Calculated properties

| Compound | Symmetry | Case | Method | Result | experiment |
|---|---|---|---|---|---|
| AsTe2 | C2/m | +3% shear strain between [001] and [010] | r2SCAN meta-GGA | mean distance to the nearest neighbour 2.681 Å; shortest distance from Te to its first shell of neighbours 2.612 Å; longest distance from Te to its first shell of neighbours 3.253 Å | - |
| MgTe | R3m | pressurized to 0.5 GPa | mBJ | theoretical band gap 3.57 eV | MgTe (F-43m) at ambient pressure: band gap 3.67 eV (2 K) |
| BaPb3S4 | Cmmm | - | DSH | theoretical band gap 1.44 eV | - |
| Cu2GaScTe4 | I-4 | - | HSE06 hybrid DFT | electron effective mass 0.51 m_e | - |
| InAlCl₆ | C2 | - | r²SCAN+D3(BJ) | theoretical smallest direct gap 4.515 eV | - |
| Al₃PAs₂ | Cmc2₁ | - | B3LYP | theoretical band gap 3.12 eV | - |
| Ga₂Sc₃N₅ | R3m | - | r2SCAN meta-GGA | density 4.323 g/cm³; mean distance to the nearest neighbour 2.010 Å; lattice constant a 3.340 Å; lattice constant c 41.08 Å; mean distance from the Sc site to its 4 nearest neighbours 2.077 Å | - |
| Ga₂Al₃As₅ | I4̄m2 | - | rVV10 | theoretical band gap 0.74 eV | - |